Computed values

Within PBE, ZrSiO4 in F-43m is found to have a ρ_calc of 2.136 g/cm³, a nearest-neighbor distance averaged over all atoms of 1.688 angstrom, a length of lattice vector a of 8.291 angstrom and an average of the 4 shortest interatomic distances from the Zr site of 1.955 angstrom. Measurements on ZrSiO4 (zircon, I41/amd) find a density of 4.69 g/cm³ (high type).
Within MACE-MPA-0 (machine-learned potential), AlGaN2 in Cm is found to have a ΔHf of -1.00 eV/atom.
β-AgBiSe2 (-1.5% [0001] uniaxial strain) was studied in PBE, where its atomic volume equals 25.1 Å3/atom. In the lab, unstrained AgBiSe2 (R-3m) shows a volume of 24.77 Å³/atom (diffraction).
Ti4Nb4Si5Ge3 in Pm (+0.75% [100] uniaxial strain) was studied in PBEsol, where its electronic density of states near the Fermi level (within about 0.4 eV) equals 0.551 states/eV per atom, its strain energy per atom equals 0.184 meV per atom and its σ (uniaxial, tension positive) equals 0.573 GPa.
LiNbO3 in P2_1/c (-2.25% [100] uniaxial strain) was studied in HSE06, where its calculated band gap Eg equals 4.89 eV. When unstrained LiNbO3 (R3c) is measured, the optical gap is 3.78 eV.
Within r2SCAN, TaNbP2 in Imm2 is found to have an atomic volume of 15.8 Å3/atom.
Co5Ni3SiGe3 in P3m1 (external pressure of 4 GPa) was studied in PBEsol, where its ΔV/V0 equals -1.767 %.
L12 TiPd3 in Pm-3m was studied in r2SCAN (remark: doubtful), where its electronic density of states near the Fermi level (within about 0.2 eV) equals 0.320 states/eV per atom.
beta-Si3N4 in P63/m (+1.5% biaxial strain in the (0001) plane, other dimensions held) was studied in HSE06@PBE, where its calculated band gap Eg equals 5.78 eV. Experimentally, unstrained Si3N4 (amorphous) has a band gap of 5.0 eV (stoichiometric).
Within LDA, In3BN4 in Cmc21 is found to have a direction-averaged hole mass mh (harmonic mean) of 1.165 mₑ.
CdPbO2 in P4mm (at 3 GPa) was studied in rev-vdW-DF2, where its electron effective mass equals 0.61 mₑ.
BaZrTe3 in P63/mmc was studied in MACE-MPA-0 (machine-learned potential), where its stiffness matrix element C11 equals 62.57 GPa, its stiffness matrix element C12 equals 30.23 GPa, its stiffness matrix element C13 equals 19.55 GPa, its stiffness matrix element C33 equals 54.49 GPa and its stiffness matrix element C44 equals -6.19 GPa.